Within PET-OMAD-S (machine-learned potential), Al4P3As [R3m] is found to have a volume of 21 Å³ per atom. Within MACE-MPA-0 (machine-learned potential), Mo3NbTi2 [Cmmm] (under biaxial strain of -2.4% in the (001) plane) is found to have a volume of 16 Å³ per atom. AlAs3Ni7Tm2 [I-4m2] was studied in PBE, where its energy of formation equals -0.7 eV per atom. LiNa3S4 [P3m1] (under biaxial strain of +1% in the (0001) plane) was studied in LDA, where its volume equals 20 Å³ per atom. CuN2RbTi [P-4m2] (-3% strain applied along the [100] axis) was studied in PBE, where its mean electron mass equals 0.42 electron masses. CoNi3Si4 [Pm] (under biaxial strain of -1.5% in the (010) plane) was studied in PBEsol, where its lattice constant a equals 5.081 Å, its lattice constant b equals 3.307 Å, its lattice constant c equals 5.554 Å, its density equals 6.181 g/cm³, its mean distance to the nearest neighbour equals 2.254 Å and its shortest distance from Co to its first shell of neighbours equals 2.239 Å. B7Pt4Ti2V2 [I4/mmm] was studied in PBE, where its energy of formation equals -0.2 eV per atom. CoNi2RuSi8 [Cmmm] (under an applied pressure of 12 GPa) was studied in PBE, where its calculated band gap equals 0.0 eV. Within optB88-vdW, MoN [I4/mmm] is found to have an energy of formation of -0.5 eV per atom. In the lab, MoN (phase not stated) shows a formation enthalpy of -17 kcal/mol. AlIn2P3 [P3m1] was studied in PBE, where its calculated band gap equals 1.1 eV. FeCo3 [P4/mmm] (+2% biaxial strain in the (100) plane) was studied in r2SCAN, where its density of states within about 0.2 eV of the Fermi level equals 0.709 states/eV per atom, its mean Fermi velocity equals 3.875 10⁵ m/s, its spin polarisation near the Fermi level equals -62.70 % and its largest spin moment on one atom equals 2.889 μB. An ultrathin sheet of I2Mg was studied in vdW-DF-cx, where its lowest optical phonon at the zone centre (negative if imaginary) equals 62.50 cm⁻¹. Within rev-vdW-DF2, FeSe [P4/nmm] (under biaxial strain of -0.5% in the (001) plane) (remark: doubtful) is found to have a volume of 18 Å³ per atom. Experimentally, unstrained FeSe (P4/nmm) has a volume of 19.68 Å³/atom (293 K, diffraction). GdScO3 [Pnma] (-1.5% biaxial strain in the (001) plane, other dimensions held) was studied in PBE, where its net moment equals 1.4 μB per atom. Within GW (G₀W₀@PBE), LaLuO3 [P3m1] (under biaxial strain of +2.4% in the (0001) plane) (remark: doubtful: the result may have an error that comes from the set-up or the analysis) is found to have a calculated band gap of 5.3 eV. Measurements on unstrained LaLuO3 (perovskite, Pnma) find an optical gap of 5.6 eV. Within PBE, N2NbOSc [Cmmm] is found to have a calculated smallest direct gap of 1.541 eV. Rh2P [Fm-3m] (on the lattice of Rh2As) was studied in r2SCAN, where its Poisson's ratio (Hill average) equals 0.322, its longitudinal speed of sound in a polycrystal equals 5.084 km/s, its transverse speed of sound in a polycrystal equals 2.606 km/s and its elastic Debye temperature equals 349.3 K. Na2PO8Cl [P3] (+1.5% uniaxial strain along [0001]) was studied in MACE-MPA-0 (machine-learned potential), where its volume equals 25 Å³ per atom. O2Zr [Pca21] was studied in HSE06@PBE, where its calculated band gap equals 5.8 eV. In the lab, O2Zr (phase not stated) shows a band gap of 5.7 eV (approximate). Within PBE, InGaAlN3 [Imm2] (+3.6% biaxial strain in the (001) plane) is found to have a hole mass (harmonic mean over directions) of 0.327 m_e, an energy relative to the unstrained cell of 19.60 meV/atom and a mean in-plane stress, positive in tension of 6.578 GPa. Au3Cu5Sn8 [Pm] (+2% strain applied along the [001] axis) was studied in PBEsol, where its longest distance from Au to its first shell of neighbours equals 2.901 Å and its mean transverse strain equals -0.514 %. Se4SnZr [P-4m2] (under an applied pressure of 4 GPa) was studied in PBE, where its volume equals 24 Å³ per atom. Within PBEsol, Ge3O8Si [C2] (+2% strain applied along the [100] axis) is found to have a lattice constant a of 7.208 Å, a lattice constant b of 7.029 Å, a lattice constant c of 7.074 Å, a density of 3.465 g/cm³, a mean distance to the nearest neighbour of 1.700 Å and a shortest distance from O to its first shell of neighbours of 1.628 Å. Within MACE-MPA-0 (machine-learned potential), Cu2LiNaSe2 [P4mm] (+1.5% strain applied along the [001] axis) is found to have an energy relative to the unstrained cell of 0.246 meV/atom and a uniaxial stress, positive in tension of 0.266 GPa.